DFT results

formula; symmetry; system; functional; melting point [K]; lab value
B1 strontium monoselenide; -; -; r2SCAN; 2473; melting point = 1873 K (phase diagram)
rock-salt RbCl; Fm-3m; -; r2SCAN; 911.0; melting point = 715 °C
B20 PtAl; P2₁3, No. 198; at 9 gigapascals; r2SCAN; 2053; PtAl (P213) at ambient pressure: melting point = 1554 °C
rock-salt KCl; Fm-3m; at 2 GPa; r2SCAN; 1219; KCl (rock-salt, Fm-3m) at ambient pressure: melting point = 770 °C
rock-salt barium monosulfide; -; -; r2SCAN; 2373; melting point = 2500 K (CRC Handbook value)
rutile-type CaBr2; P42/mnm; -; r2SCAN; 909.9; melting point = 1015 K (CRC Handbook value)
thallium monoiodide (TlI); Cmcm, No. 63; -; r2SCAN; 538.3; melting point = 442 °C
chalcopyrite silver selenogallate; -; -; r2SCAN; 1118; melting point = 1120 K
griceite (lithium fluoride); -; -; r2SCAN; 1206; melting point = 1121 K (CRC Handbook value)
cubic dirubidium selenide; -; -; r2SCAN; 950.0; melting point = 733 °C (antifluorite)
NaCl-type potassium iodide; -; at 2 gigapascals; r2SCAN; 1167; KI (NaCl structure, Fm-3m) at ambient pressure: melting point = 681 °C
cubic cadmium difluoride; -; at 4.5 gigapascals; r2SCAN; 1249; CdF2 (Fm-3m) at ambient pressure: melting point = 1100 °C (approximate)
rock-salt NaCl; Fm-3m; -; r2SCAN; 1046; melting point = 1074 K (NaCl type)
B20 rhodium monogermanide; -; -; PBEsol; 1319; RhGe (MnP type, Pnma): melting point = 1300 °C
Cu₃Sn; P6₃/mmc, No. 194; -; PBEsol; 889.6; Cu3Sn (Cmcm): melting point = 700 °C (approximate, after solid-state transition at 676 C)
B1 rubidium iodide; -; at 1 gigapascals; r2SCAN; 960.0; RbI (Fm-3m) at ambient pressure: melting point = 911 K
stannite Cu₂CdSiTe₄; I-42m, No. 121; -; PBEsol; 698.5; melting point = 650 °C (tetragonal, incongruent)